Simulation summary

According to PBEsol, the (11-20) surface of Zn2STe in P3m1 (6.1 Å film) has a conduction band minimum below the vacuum level of 3.54 eV.
According to WC, a (110)-oriented surface of beta-tin Si (film thickness 11.8 Å) has a density of electronic states g(E) within roughly 0.2 eV on either side of the Fermi level of 0.430 states/eV per atom.
At the PBE+rVV10L level, fcc In shows a theoretical band gap of 0.00 eV. When In (I4/mmm) is measured, the band gap is 0 eV (a metal, no gap).
According to SCAN, a two-dimensional crystal of Ga$_2$TeSe in P6$_3$mc, hexagonal (3-layer stack) (remark: doubtful) has an ionisation energy of 5.70 eV.
According to LDA, a two-dimensional crystal of TiSnSSe$_3$ in Cm, monoclinic (1 ML) has a cleavage energy E$_{cl}$ of 0.27 J/m^2.
According to PBE, TaTi$_3$Ge$_2$Si$_6$ in C2, monoclinic has a mass density of 5.991 g/cm^3, an average nearest-neighbour interatomic distance of 2.568 Å, a lattice parameter a of 8.664 Å, a b of 8.384 Å, a lattice constant c of 4.872 Å and a β angle of the conventional unit cell of 90.04 deg.
According to PBE+D3, a neutral vacant silicon site (Va$_{\mathrm{Si}}$) (site 2 of 2) in Si$_3$GeO$_8$ in C2, monoclinic (48-atom simulation cell) has a net μ$_{spin}$ per cell of 3.999 μ_B and a largest on-site spin moment of 0.741 μ_B.
According to LDA, a (10$\bar{1}$0)-oriented surface of C14 Laves phase BaMg$_2$ (film thickness 5.6 Å) has an average nearest-neighbour interatomic distance of 3.219 Å, a separation of the film's two opposite outermost atomic planes of 3.905 Å and a min. internuclear distance of 2.970 Å.
At the HSE06@PBE level, a two-dimensional crystal of W$_2$MoS$_4$Se$_2$ in Cm, monoclinic (2-layer stack) shows a theoretical minimum direct band gap of 1.909 eV.
According to SCAN, a two-dimensional crystal of WSSe in R3m, rhombohedral (2-layer stack) (remark: doubtful) has an ionisation energy of 5.89 eV.
According to r²SCAN, the (100) surface of SbSe3 in P4/mmm (11.6 Å film) has a vacuum work function of 4.88 eV.
At the vdW-DF-cx level, a sheet of Ge2TeSe in Pmc21 (4 layers) (remark: doubtful) shows a conduction band minimum below the vacuum level of 3.71 eV.
According to PBE0@PBE, a neutral vacant tellurium site (Va$_{\mathrm{Te}}$) (site 2 of 4) in Cd$_3$SeTe$_2$ in P3m1, trigonal (36-atom simulation cell) has a theoretical largest spacing between adjacent energy levels near the Fermi level of 1.821 eV and a theoretical gap between the highest occupied and lowest unoccupied levels of 1.821 eV.
At the PBE level, a (100)-oriented surface of Sr$_2$HfSnO$_6$ in I4/m, tetragonal (film thickness 5.7 Å) (remark: doubtful: it includes the strain energy of another functional's geometry) shows a surface formation energy of 1.02 J/m^2.
According to optB88-vdW, a (100)-oriented surface of PtPdSi in C2/m, monoclinic (film thickness 6.5 Å) (remark: doubtful: it includes the strain energy of another functional's geometry) has a surface formation energy of 1.36 J/m^2.
According to r2SCAN+rVV10, LiAg in P4/mmm, tetragonal (remark: doubtful: the cell and its end members may not have kept one structure) has an enthalpy of mixing ΔH$_{mix}$ with respect to pure Fm$\bar{3}$m lithium and Fm$\bar{3}$m silver of -145.6 meV atom⁻¹.